Simulation summary

We ran LDA (VWN) on cubic RuNiGe2 (space group Fm-3m) and found that its density of states within about 0.2 eV of the Fermi level is 0.899 states/eV per atom and its mean Fermi velocity is 3.697 10⁵ m/s.
We ran HSE12s+SOC on tetragonal WZn2Ga (space group P4/mmm) and found that its calculated band gap is 0.00 eV.
When ZrNb2MoS8 (space group P3m1) is calculated with DFT-LDA, the magnetic moment is 0.00 μB per atom.
We ran GGA-PBEsol on tetragonal SrZnAsF (space group P4/nmm) and found that its volume is 18.7 Å³ per atom.
We ran r²SCAN on cubic SrSnH6 (space group Fm-3m) and found that its hole mass (harmonic mean over directions) is 0.970 m_e.
We ran r²SCAN on rhombohedral SrLaPSe (space group R3m) and found that its static dielectric constant is 18.1.
When In5PAs2Sb2 (space group C2/m) (+2.25% shear strain between [001] and [010]) is calculated with DFT-LDA, the density of states within about 0.2 eV of the Fermi level is 0.530 states/eV per atom.
When orthorhombic Zn2SnO4 (space group Imma) is calculated with r²SCAN, the density is 6.379 g/cm³, the mean distance to the nearest neighbour is 2.004 Å, the lattice constant a is 6.090 Å, the lattice constant b is 12.40 Å, the lattice constant c is 8.644 Å and the mean distance from the Sn site to its 4 nearest neighbours is 1.968 Å. Experiment gives Zn2SnO4 (spinel, Fd-3m) a density of 6.393 g/cm³ (X-ray density).
We ran revM11 on trigonal Sc3AlO6 (space group P-3m1) and found that its calculated smallest direct gap is 10.80 eV.
We ran r²SCAN+D3(BJ) on MgAu2Se4 (space group I41/a) (remark: doubtful: it includes the strain energy of another functional's geometry) and found that its formation energy is -0.45 eV per atom.
When orthorhombic Al4P3Sb (space group Amm2) (+2% [100] uniaxial strain, lateral dimensions fixed) is calculated with HSE, the calculated smallest direct gap is 1.285 eV.
When cubic ZrNbGa4 (space group F-43m) is calculated with HSE, the formation energy is -0.38 eV per atom.
We ran r²SCAN on SrMgPdGe2 (space group I-4m2) and found that its formation energy is -0.65 eV per atom.
We ran PET-OMat-S (machine-learned potential) on orthorhombic Ta3Pb (space group Cmcm) and found that its volume is 19.7 Å³ per atom.
When cubic HfScZn2 (space group Fm-3m) is calculated with WC (remark: without LO-TO splitting), the highest zone-center phonon is 245 cm⁻¹.
We ran PET-OMAD-S+D3(BJ) (machine-learned potential) on monoclinic CdHg2ZnTe4 (space group Pm) and found that its bulk modulus is 47 GPa.
We ran r²SCANh on hexagonal CsCuS (space group P6_3/mmc) and found that its calculated smallest direct gap is 1.582 eV.
When rhombohedral V2CSn (space group R-3m) is calculated with r²SCAN, the resistivity from phonons at 300 K (in the basal plane) is 28.43 μΩ cm, the resistivity from phonons at 300 K (along c) is 50.16 μΩ cm, the electron-phonon coupling constant λ is 0.661 and the electrons' mean free path at 300 K is 2.902 nm.
We ran GGA-PBEsol on ScAl3N4 (space group R3m) (+1.5% biaxial strain in the (0001) plane, other dimensions held) and found that its static dielectric constant is 10.4. Measurements on Al0.75Sc0.25N (wurtzite, P63mc) find a static permittivity of 12.5 (film, along c, impedance spectroscopy).
When LaY2In (space group P4/mmm) is calculated with HSE, the volume is 31.6 Å³ per atom.
When orthorhombic Ta2SiGe (space group Amm2) is calculated with PET-OMAD-S (machine-learned potential) (remark: without LO-TO splitting), the highest zone-center phonon is 372 cm⁻¹.
We ran r²SCAN on monoclinic PbGe2Cl6 (space group C2/m) (remark: without LO-TO splitting) and found that its highest zone-center phonon is 317 cm⁻¹.
We ran optB88-vdW on cubic TiNbMoCu (space group F-43m) (-1% isotropic strain within the (001) plane) and found that its density of states within about 0.2 eV of the Fermi level is 0.982 states/eV per atom, its mean Fermi velocity is 3.381 10⁵ m/s, its energy relative to the unstrained cell is 1.401 meV/atom and its mean in-plane stress, positive in tension is -1.425 GPa.
When Ca3MgCu2 (space group P4/mmm) (+1% biaxial strain in the (100) plane) is calculated with r²SCAN, the density of states within about 0.2 eV of the Fermi level is 0.792 states/eV per atom.
When orthorhombic VClBr3 (space group Pmn2_1) (external pressure of 1 GPa) is calculated with r²SCAN+D3(BJ), the volume is 29.7 Å³ per atom.
When monoclinic NiGa2S4 (space group C2/m) (uniaxial strain ∥ [010]: -3%) is calculated with PBEsol+DMFT, the largest lasting moment of a d shell in the paramagnet is 1.759 μB and the largest instantaneous moment of a d shell is 1.839 μB.
We ran HSE on monoclinic Na3Li5S4 (space group Pm) (remark: doubtful: the cell and its end members may not have kept one structure) and found that its energy of mixing from Li2S and Na2S in the Pnma structure is 28.05 meV/atom.
When tetragonal BaLaRuO4 (space group I4mm) is calculated with r²SCAN, the formation energy is -2.53 eV per atom.
We ran EV93 on tetragonal MgAg2SiSe4 (space group I-4) and found that its hole mass (harmonic mean over directions) is 1.096 m_e.
When orthorhombic VNb (space group Imma) is calculated with PBEsol+DMFT, the largest lasting moment of a d shell in the paramagnet is 0.477 μB, the largest instantaneous moment of a d shell is 1.959 μB and the mass enhancement of the quasiparticles is 1.330.
We ran HSE on Ga4PN2Sb (space group Pm) and found that its lowest optical phonon at the zone centre (negative if imaginary) is 67.79 cm⁻¹.
When orthorhombic MgCaZn3Te5 (space group Imm2) is calculated with GGA-PBEsol, the electron effective mass is 0.14 electron masses.